| Compound | Symmetry | System | Method | Remark | Volume [Å³ per atom] | observed |
|---|---|---|---|---|---|---|
| D022-TiGa3 | - | (100) plane strained biaxially by +1.6% | PET-OMat-S (machine-learned potential) | - | 16.2 | unstrained TiGa3 (I4/mmm): volume = 15.67 Å³/atom (diffraction) |
| monoclinic Ba2Cr2MnO8 | No. 12 | - | PBE+U | - | 14.2 | - |
| TaW3S8 | Pmm2 | at 8 GPa | GFN1-xTB (tight binding) | - | 15.3 | - |
| manganite (HMnO2) | - | - | r²SCAN | not the ground state | 8.4 | volume = 8.45 Å³/atom (diffraction) |
| tetragonal nickel monoselenide (NiSe) | No. 131 | -3% [001] uniaxial strain | PBEsol | - | 18.2 | unstrained NiSe (P63/mmc): volume = 15.55 Å³/atom (diffraction) |
| γ''-iron mononitride | - | - | LDA | - | 8.9 | volume = 9.99 Å³/atom (diffraction) |
| TaWS4 | P-6m2 | - | PBE+D3(BJ) | - | 18.1 | - |
| tetragonal Cs2AuF4 | No. 139 | - | PBE | - | 23.4 | - |